1. ScAgFr2Br2Cl4 (I4/mmm): TM (remark: doubtful) effective mass of electrons 4.93 m0
2. L21 InAg2La: OFR2 volume per atom 22.6 Å3/atom; vs observed: volume 22.90 Å³/atom (diffraction)
3. Au3Pd (Fmmm): AM05 density of states within about 0.4 eV of the Fermi energy 0.336 states/eV per atom
4. ordered Cd0.25Zn0.75Se0.75Te0.25 (Cm), uniaxially strained by +3% along [001], zero transverse strain: Stillinger-Weber (force field) E(ε) − E(0) 7.693 meV per atom, tension-positive uniaxial stress 3.181 GPa
5. HgNaKF6 (P312): PBEsol (remark: doubtful: differences from other cells or methods may come from unequal k-meshes, smearings or other settings) GH 6.86 GPa, VRH Young's modulus 18.51 GPa, stiffness matrix element C11 33.95 GPa, stiffness matrix element C12 24.21 GPa, stiffness matrix element C44 11.23 GPa
6. Lu3MgO (R-3m), in the MgGd3O lattice: PBEsol density of states within about 0.4 eV of the Fermi energy 0.761 states/eV per atom, highest Γ-point phonon frequency of the simulation cell 285.0 1/cm
7. ordered Hf0.5Zr0.5Ti4Mn (P-1): PBEsol longitudinal wave velocity of the polycrystalline aggregate 5.660 km/s, S-wave velocity of the polycrystalline material 3.009 km/s, Debye temperature derived from elastic moduli 395.8 K
8. gallium(III) oxide (Pnma), in the Sc2O3 lattice: HISS (remark: doubtful: the cells may differ in a second way, such as a distortion that only some of them made, so their differences needn't come from the stated change) theoretical bandgap energy 3.68 eV; vs observed: unstrained Ga2O3 (β, monoclinic): band gap 4.6 eV (direct, approximate)
9. InLaTe2 (R3m), [11-20] axis strained uniaxially by -2%: SCAN0 theoretical direct band gap 2.731 eV
10. SnPb3S4 (Amm2), under biaxial strain of +1.6% in the (001) plane, other dimensions fixed: HSE06 theoretical direct band gap 1.542 eV
11. scandium monotelluride (P-6m2): PBEsol ρab (phonon-limited, 300 K) 37.19 uOhm cm, c-axis electron-phonon resistivity at 300 K 46.36 uOhm cm, dimensionless electron–phonon coupling λel-ph 0.399, average distance an electron travels between collisions at 300 K 3.286 nm
12. GaBNAs (P-6m2): MS-PBEl (remark: doubtful: the gap is so narrow that the bands may be inverted) effective mass of electrons 0.09 m0
13. InGaSe2 (Cc): PBEsol (remark: doubtful) mean clamped-ion dielectric constant 13.06, polarization-averaged long-wavelength refractive index 3.615
14. FrAlO2 (Fd-3m): r2SCAN Debye temperature derived from elastic moduli 362.7 K
15. Al4LuY3 (Im-3m): HSE06 heat of formation -0.47 eV per atom
16. Rh2AlSi2 (P-3m1), on the lattice of Ni2AlSi2: r2SCAN (remark: without LO-TO splitting) highest-frequency Γ mode without LO–TO splitting 508 1/cm